First-principles data

* ScPt2Hg in P4/mmm: HSE12s density of electronic states g(E) within roughly 0.2 eV on either side of the Fermi level 0.324 states/eV per atom, Fermi-surface average of vF 7.496 10⁵ m/s
* BaGaO3 in Pm-3m: MACE-MPA-0 (machine-learned potential) K0 126 GPa
* Y6ScInN8 in P2/m, -1.6% uniaxial strain along [100]: PBEsol cell volume per atom 13.6 A^3/atom
* Y5N3O3 in Pmm2: SevenNet-l3i5 (machine-learned potential) lowest Γ-point phonon frequency excluding acoustic modes (imaginary reported as negative) 31.37 cm⁻¹
* MoMnAs in F-43m: PBEsol+DMFT maximum dynamically screened moment of a d shell in the paramagnetic state 0.128 μB, max. instantaneous d moment 1.877 μB, quasiparticle mass enhancement 1.251
* Ta2NbGe3C6 in P3m1: HSE06 density of electronic states g(E) within roughly 0.4 eV on either side of the Fermi level 0.214 states/eV per atom
* Pd5AuAgIn5 in Cm: SG4 calculated Eg 0.00 eV
* HfPdAgAl in P-42m: MACE-MPA-0 (machine-learned potential) maximum zone-centre vibrational frequency of the computational cell 242.6 cm⁻¹, ΔE vs. F-43m order 5.254 meV per atom
* BaMgBiTaO6 in F-43m: PBEsol cell volume per atom 12.8 A^3/atom
* C6H8O4 in P1, at 4 GPa: rVV10 (remark: doubtful) electron effective mass m* 2.41 m_e
* MgSnC2N4 in R-3m: WC (remark: doubtful) harmonic average of the effective mass of holes over crystal directions 3.500 m_e
* Nb3Co in P4/mmm: r²SCAN density of electronic states g(E) within roughly 0.2 eV on either side of the Fermi level 0.708 states/eV per atom, Fermi-surface average of vF 4.973 10⁵ m/s, spin polarization near EF 24.05 %, highest spin moment of any atom 1.569 μB
* Ti2Co8Zn3InGa2 in I4/mmm: PET-OMat-S (machine-learned potential) (remark: without LO-TO splitting) maximum zone-center phonon frequency (no LO-TO splitting) 293 cm⁻¹
* vanadium digermanide in Pnma: PBEsol+DMFT maximum dynamically screened moment of a d shell in the paramagnetic state 0.366 μB, max. instantaneous d moment 1.929 μB, quasiparticle mass enhancement 1.326
* La2SiO2 in I4/mmm: AM05 cell volume per atom 21.4 A^3/atom
* V5Ir in Cmmm: r²SCAN cell length a 4.302 Å, b-axis length 12.53 Å, cell length c 2.958 Å, volumetric mass density 9.308 g cm⁻³, mean nearest-neighbour distance 2.543 Å, smallest first-neighbour distance of iridium 2.600 Å
* Au2CoSn in Fm-3m: HSE06 (remark: not the ground state; doubtful: it includes the strain energy of another functional's geometry) formation energy from the elements 0.05 eV per atom
* TiNi5 in Cmmm: HSE06 density of electronic states g(E) within roughly 0.2 eV on either side of the Fermi level 0.480 states/eV per atom
* SnMoO4 in I41md: mBEEF total magnetic moment per atom 0.33 Bohr magnetons per atom
* titanium monosulfide in P-6m2, at 8 GPa: vdW-DF3-opt2 cell volume per atom 13.9 A^3/atom; vs expt.: TiS (R-3m) at ambient pressure: volume = 14.86 Å³/atom (diffraction)
* In7Te in Fm-3m: r²SCAN+SOC calculated Eg 0.00 eV
* double perovskite tricalcium tungstate, +2.4% uniaxial strain along [100]: LC-ωPBE threshold energy for strong absorption (10 per micrometer) 10.39 eV, R at 589 nm 7.020 %, 589 nm refractive index 1.721, absorption index k at 589 nm 0.000, 193 nm refractive index 1.838, absorption index k at 193 nm 0.000
* TaNbCo4Mo2 in P-4m2: PET-OMat-S (machine-learned potential) formation energy from the elements 0.17 eV per atom
* Cd8S6TeSe in Pm: Stillinger-Weber (force field) G_VRH 36.35 GPa, E_Hill 90.05 GPa, νH 0.239, longitudinal acoustic velocity (polycrystalline average) 4.539 km/s, S-wave velocity of the polycrystalline material 2.659 km/s, Debye temperature from elastic constants 295.5 K
* antimony oxysulfide in C2/m: rev-vdW-DF2 formation energy from the elements -0.75 eV per atom
* Co2Ru4Ni6Cu3 in C2/m, -2.25% uniaxial strain along [010]: PBEsol distance from Co to its farthest first-shell neighbor 2.567 Å, average lateral strain 0.690 %
* NiMoH6 in R-3m: PBEsol Debye temperature from elastic constants 548.8 K
* Pt2FePd in Imm2, on the lattice of Pt2FeCo: HSEsol total magnetic moment per atom 1.10 Bohr magnetons per atom
* TaMn4Al3 in P4/mmm: PBEsol density of electronic states g(E) within roughly 0.2 eV on either side of the Fermi level 0.878 states/eV per atom, spin polarization near EF -77.55 %, highest spin moment of any atom 1.994 μB
* Pt2Al3 in P-3m1, +2.25% shear strain between [0001] and [1-100]: PBEsol density of electronic states g(E) within roughly 0.2 eV on either side of the Fermi level 0.174 states/eV per atom, strain energy 2.061 meV per atom, σ_shear 1.861 GPa
* Rb6GaBAs4 in C2: PET-MAD-S 1.6+D3(BJ) (machine-learned potential) cell volume per atom 36.8 A^3/atom
* Mn3Fe9NiPt2 in Cm: PBEsol (remark: doubtful) density of electronic states g(E) within roughly 0.4 eV on either side of the Fermi level 1.250 states/eV per atom, spin polarization near EF -7.65 %, highest spin moment of any atom 2.527 μB